DFT results

[DFT-r2SCAN] VCoB2 (vanadium cobalt boride) (I-4m2, no. 119) (remark: doubtful: it includes the strain energy of another functional's geometry): formation energy = -0.58 eV per atom
[SevenNet-l3i5 (machine-learned potential)] SrTiO3 (strontium titanium oxide) (R3m, no. 160): formation energy = -3.15 eV per atom [measured: SrTiO3 (Pm-3m): formation enthalpy = -1671 kJ/mol (298 K, Kubaschewski's thermochemical tables)]
[DFT-PBEsol] Pd2SnSi (palladium tin silicide) (Pmn2_1, no. 31): formation energy = -0.59 eV per atom
[DFT (LDA)] Li2GeO3 (Cmc2_1, no. 36) (remark: doubtful: it includes the strain energy of another functional's geometry): formation energy = -2.24 eV per atom
[MACE-MPA-0+D3(BJ) (machine-learned potential)] NaBiZr2O6 (sodium bismuth zirconium oxide) (P4mm, no. 99): formation energy = -2.71 eV per atom
[PET-OMat-S (machine-learned potential)] Si3Sb4 (P31c, no. 159): formation energy = 0.30 eV per atom
[DFT-PBEsol] Rb2SbNbO6 (Fm-3m, no. 225): formation energy = -2.09 eV per atom
[PW91] MgAl2ZrO6 (magnesium aluminum zirconium oxide) (Imm2, no. 44) (remark: doubtful: it includes the strain energy of another functional's geometry): formation energy = -3.01 eV per atom